DFT results

formula; method; magnetization M [μ_B/atom]; measured
L21 Ni2MnIn; optB86b-vdW; 1.04; saturation moment per atom = 1.028 μB (5 K, SQUID magnetometry)